Simulation summary

Compound; Space group; Case; Theory; Remark; Result; experimental value
4H-carborundum; -; external pressure of 10 GPa; PBE+D3(BJ); -; cell volume per atom 9.9 Å³/atom; SiC (51-layer polytype, R3m) at ambient pressure: volume = 10.34 Å³/atom (diffraction)
trigonal Al4Te2SeS; P3m1, No. 156; -; MACE-MPA-0+D3(BJ) (machine-learned potential); -; cell volume per atom 26.4 Å³/atom; -
trigonal cesium gold manganese chloride (Cs2AuMnCl6); P-3m1, No. 164; -; GGA-PBE; -; net magnetization 0.40 μ_B/atom; -
cubic perovskite caesium calcium fluoride; -; -; LDA; -; lowest zone-centre optic mode frequency (negative when imaginary) 95.61 cm^-1; -
orthorhombic scandium iron platinum phosphide (ScFe3Pt3P4); Amm2, No. 38; FM; r²SCAN; -; net magnetization 0.21 μ_B/atom; -
trigonal lead cadmium sulfide (PbCdS2); P3m1, No. 156; external pressure of 1 GPa; GGA-PBE; -; mh* (harmonic average over directions) 0.773 mₑ; -
monoclinic lithium nitride (Li2N3); C2/m, No. 12; -; SCAN; -; density of states within about 0.2 eV of the Fermi energy 0.071 states/eV per atom; -
tetragonal copper aluminum dioxide (CuAlO2); I-42d, No. 122; -; vdW-DF-cx; doubtful; density of states within about 0.2 eV of the Fermi energy 0.073 states/eV per atom; -
ZnGeAs2; P-4m2; -; GGA-PBE; -; formation energy -0.14 eV/atom; ZnGeAs2 (I-42d): formation enthalpy = -73.2 kJ/mol, or -0.19 eV/atom
CsCl-type nickel monoaluminide; -; uniaxially strained by -2.4% along [001]; GGA-PBE; without LO-TO splitting; highest optical phonon frequency at Γ 293 cm^-1; -
trigonal CrMoCN; P3m1, No. 156; ε_biax = -1% in the (0001) plane; GGA-PBEsol; -; net magnetization 0.19 μ_B/atom; -
NaFeF3; Cmcm; no spin; r²SCAN; -; computed Eg^dir 1.848 eV; -
Al3Se2S; Cm; -; PBE0@PBE; -; computed Eg^dir 2.774 eV; -
monoclinic Mg4SSe2Te; Pm, No. 6; -; PET-OMat-S+D3(BJ) (machine-learned potential); -; formation energy -1.18 eV/atom; -
hexagonal boron monophosphide (BP); P6_3/mmc, No. 194; +1% strain along [1-100], no Poisson relaxation; vdW-DF-cx; -; "elastic strain energy 1.996 meV atom⁻¹; tension-positive uniaxial stress 4.030 GPa"; -
Na2Zn2CSe; P4mm; -; PET-OMat-S (machine-learned potential); -; bulk modulus 42 GPa; -
tantalum palladium selenide (Ta2PdSe6); -; isolated sheet, uniaxial strain εyy = +0.8%, y in-plane and ⊥ shortest lattice vector; GGA-PBEsol; -; "lattice parameter a 3.344 angstrom; length of lattice vector b 18.90 angstrom; average nearest-neighbor distance 2.521 angstrom; out-of-plane distance between the outermost atoms 3.888 angstrom; minimum distance from Pd to its nearest neighbors 2.453 angstrom; longest Pd bond length in the first coordination shell 2.453 angstrom"; -
tetragonal Mn-Fe-Co compound Mn2FeCo; P4/mmm, No. 123; -; GGA-PBEsol; -; cell volume per atom 10.8 Å³/atom; -
L12 TiPt3; Pm-3m, No. 221; ε_biax = +2.4% in the (001) plane; MACE-MPA-0 (machine-learned potential); -; "elastic strain energy 17.83 meV atom⁻¹; average in-plane stress (tensile positive) 7.301 GPa"; -
tetragonal lithium lanthanum zinc germanide (LiLaZn4Ge4); P4mm, No. 99; +3% strain along [110], no Poisson relaxation; TPSS; -; density of states within about 0.2 eV of the Fermi energy 0.196 states/eV per atom; -
AgAsO2; C2; +1.5% uniaxial strain along [001], other dimensions held; PW91; -; computed Eg^dir 2.307 eV; -
trigonal InAlPAs; P3m1, No. 156; ε_biax = -1.6% in the (0001) plane; PET-OMAD-S (machine-learned potential); -; "elastic strain energy 5.466 meV atom⁻¹; average in-plane stress (tensile positive) -2.280 GPa"; -
trigonal Sn2SSeTe2; P3m1, No. 156; -; vdW-DF; -; density of states within about 0.2 eV of the Fermi energy 0.448 states/eV per atom; -
orthorhombic MgCd3S2Se2; Amm2, No. 38; ε_biax = -2.4% in the (010) plane; GGA-PBEsol; -; "mh* (harmonic average over directions) 0.293 mₑ; elastic strain energy 7.799 meV atom⁻¹; average in-plane stress (tensile positive) -1.901 GPa"; -